Computed values

formula; space group; functional; calculated band gap with SOC [eV]; experiment
β-MgAgSb; -; HSE06 hybrid DFT; 0.00; MgAgSb (I-4c2): band gap 0.16 eV (estimate from experiment)
La4GeCBi; Cmcm; r2SCAN meta-GGA; 0.00; -
orthorhombic Au1 La2 Mg4 Ni1; Amm2, No. 38; r2SCAN meta-GGA; 0.00; -
Rb2K3WO6; C2/m; r2SCAN meta-GGA; 0.00; -
tetragonal Ba4 O5 Pu1; I4, No. 79; r2SCAN meta-GGA; 0.00; -
triclinic Hf7 O16 Si1; P-1, No. 2; HSE06 hybrid DFT; 6.13; -
Hf2C; P-3m1; r2SCAN meta-GGA; 0.00; -
Sc8Ge3SiTe4; R-3m; HSE06 hybrid DFT; 0.00; -